Computed values

antifluorite potassium telluride, under 4 GPa
functional: DFT (r2SCAN)
volume: 38.0 Å³ per atom
measured: K2Te (Fm-3m) at ambient pressure: volume 46.50 Å³/atom (diffraction)

wurtzite gallium arsenide
functional: SevenNet-0 (machine-learned potential)
volume: 23.8 Å³ per atom
measured: GaAs (F-43m): volume 22.59 Å³/atom (diffraction)

rocksalt lead(II) sulfide, under 6 GPa
functional: DFT (LDA)
remark: without LO-TO splitting
top optical phonon: 111 cm⁻¹
measured: PbS (Fm-3m) at ambient pressure: highest zone-centre phonon 65 cm⁻¹ (at 300 K)

BaSr2Sn3O6 [C2]
functional: MACE-MPA-0 (machine-learned potential)
volume: 19.0 Å³ per atom

YPdGe [F-43m]
functional: DFT (r2SCAN)
remark: without LO-TO splitting
top optical phonon: 179 cm⁻¹

Sn2ZnO3 [P4mm]
functional: DFT (LDA)
volume: 15.9 Å³ per atom

WMo3Se8 [P-6m2], under +3% shear between [0001] and [11-20]
functional: PBE+D3(BJ)
energy relative to the unstrained cell: 1.214 meV/atom
shear stress: 0.638 GPa

copper(II) chloride [P-3m1]
functional: PBE+D3(BJ)
volume: 19.6 Å³ per atom
measured: CuCl2 (C2/m): volume 21.92 Å³/atom (diffraction)

Ga4NPSb2 [R3m]
functional: PET-OMat-S (machine-learned potential)
lowest optical phonon at the zone centre (negative if imaginary): 43.56 cm⁻¹

gallium antimonide [Fm-3m]
functional: DFT-PBE
density of states within about 0.2 eV of the Fermi level: 0.592 states/eV per atom
mean Fermi velocity: 11.29 10⁵ m/s

CaSrSn2O6 [P4/mmm], under 12 GPa
functional: DFT-PBEsol
lowest optical phonon at the zone centre (negative if imaginary): -225.3 cm⁻¹

cubic germanium selenide
functional: WC
longitudinal speed of sound in a polycrystal: 4.798 km/s
transverse speed of sound in a polycrystal: 2.915 km/s
elastic Debye temperature: 344.4 K

HfSiC2 [P63mc]
functional: DFT-PBE
hole mass (harmonic mean over directions): 0.440 m_e

WReS4 [P-6m2]
functional: SCAN
density of states within about 0.2 eV of the Fermi level: 0.415 states/eV per atom
spin polarisation near the Fermi level: 61.04 %
largest spin moment on one atom: 0.658 μB

VNI [Cmmm], at 6 GPa
functional: HSEsol
largest spin moment on one atom: 1.233 μB

Au4GeSiSb4 [Amm2]
functional: DFT-PBEsol
lattice constant a: 12.66 Å
lattice constant b: 3.123 Å
lattice constant c: 11.64 Å
density: 9.932 g/cm³
mean distance to the nearest neighbour: 2.602 Å

Sc2H3P3O9 [P63/m], +3.6% biaxial strain in the (0001) plane
functional: r2SCAN+D3(BJ)-ATM
lowest optical phonon at the zone centre (negative if imaginary): 71.57 cm⁻¹

LaScNiO4 [I4mm], under 6 GPa
functional: DFT-PBEsol
volume: 11.2 Å³ per atom

Ba2ScNbO6 [P4/mmm], uniaxially strained by +0.5% along [110]
functional: SevenNet-0 (machine-learned potential)
energy relative to the unstrained cell: 0.241 meV/atom
uniaxial stress, positive in tension: 1.064 GPa

Ba2SrHf3O9 [Cmmm]
functional: DFT-PBE
calculated smallest direct gap: 4.028 eV

barium zinc fluoride [Cmc21], uniaxially strained by +0.5% along [100]
functional: DFT (r2SCAN)
volume: 14.8 Å³ per atom
measured: unstrained BaZnF4 (Cmc21): volume 14.87 Å³/atom (200 K, diffraction)

α-Si3N4 [P31c]
functional: HSE06@PBE
calculated smallest direct gap: 6.198 eV
measured: optical gap 5.6 eV (powder, diffuse reflectance edge)

1T-HfSe2 [P-3m1]
functional: SevenNet-l3i5+D3(BJ) (machine-learned potential)
elastic constant C44: 13.86 GPa
Poisson's ratio (Hill average): 0.260

Sc2In2AlN5 [R3m], -1.2% biaxial strain in the (0001) plane
functional: DFT-PBEsol
strain normal to the (0001) plane: 0.576 %

Na2NiO2 [I4/mmm]
functional: PET-OMat-S (machine-learned potential)
remark: not the ground state
elastic constant C44: 26.71 GPa
Poisson's ratio (Hill average): 0.241
longitudinal speed of sound in a polycrystal: 5.211 km/s
transverse speed of sound in a polycrystal: 3.046 km/s
elastic Debye temperature: 412.6 K

MgZn3SSe2Te [Pm]
functional: DFT-PBE
energy of formation: -0.74 eV per atom

Pb7S4Se3 [R-3m], R-3m-ordered, unlike-pair fraction 43%
functional: DFT-PBE
energy of formation: -0.63 eV per atom

Si5C4Ge [R3m]
functional: SCAN
remark: doubtful: it includes the strain energy of another functional's geometry
energy of formation: -0.03 eV per atom

MnFeCo4Ni2 [P3m1], -1% equibiaxial strain in (0001)
functional: DFT-PBEsol
strain normal to the (0001) plane: 0.557 %

PbSiGe2 [P-4m2], +1% biaxial strain in the (001) plane
functional: PET-MAD-S 1.6 (machine-learned potential)
volume: 26.5 Å³ per atom

KNaLi2Se2 [P4mm], +2% (001) biaxial strain, out-of-plane dimension fixed
functional: PBE0@PBE
calculated band gap: 3.60 eV

CsBaI3 [Pm-3m], at the lattice parameters of CsPbI3
functional: DFT-PBE
Poisson's ratio (Hill average): 0.380